Calculated properties

optB88-vdW run on ZrIrCu (space group Cmcm) finished: heat of formation = -0.64 eV per atom
LDA run on B3AlN3As (space group Pm) finished: heat of formation = -0.78 eV per atom
r2SCAN+D3(BJ) run on rhombohedral ZnSb2S (space group R3m, No. 160) finished: heat of formation = -0.34 eV per atom
PBEsol run on rhombohedral In7P2Sb5 (space group R3m, No. 160) finished: heat of formation = -0.06 eV per atom
PET-OMat-S+D3(BJ) (machine-learned potential) run on triclinic ordered YClI1.5Br0.5 (space group P1, No. 1) finished: heat of formation = -2.10 eV per atom
PBEsol run on tetragonal YSbO4 (space group I41/a, No. 88) finished: heat of formation = -2.41 eV per atom
PBEsol run on Ca2Cu4SeS3 (space group Cm) finished: heat of formation = -0.95 eV per atom
PBEsol run on orthorhombic ordered Ba0.5Sr0.5O2 (space group Cmmm, No. 65) finished: heat of formation = -1.99 eV per atom
r2SCAN+rVV10 run on rhombohedral ScSb3Se6 (space group R3m, No. 160) (remark: doubtful: it includes the strain energy of another functional's geometry) finished: heat of formation = -0.68 eV per atom
BLYP+D3(BJ) run on cubic KNaCaSn (space group F-43m, No. 216) finished: heat of formation = -0.49 eV per atom
rSCAN run on CsGeSe3 (space group P-1) (remark: doubtful: it includes the strain energy of another functional's geometry) finished: heat of formation = -0.72 eV per atom
PBEsol run on tetragonal Zn4La (space group I4/mmm, No. 139) finished: heat of formation = -0.26 eV per atom [experiment: Zn4La (Cmcm): formation enthalpy -162 kJ/mol (powder, 298 K, solution calorimetry in liquid tin)]
HSE06 run on tetragonal AgIn5 (space group P4/mmm, No. 123) finished: heat of formation = 0.00 eV per atom
PBEsol run on hexagonal ZrAuAl (space group P-6m2, No. 187) finished: heat of formation = -0.66 eV per atom
r²SCAN run on rhombohedral CuGePS (space group R3m, No. 160) finished: heat of formation = -0.30 eV per atom
PBEsol run on rhombohedral ordered In0.8Ga0.2P0.2Sb0.8 (space group R3m, No. 160) finished: heat of formation = -0.07 eV per atom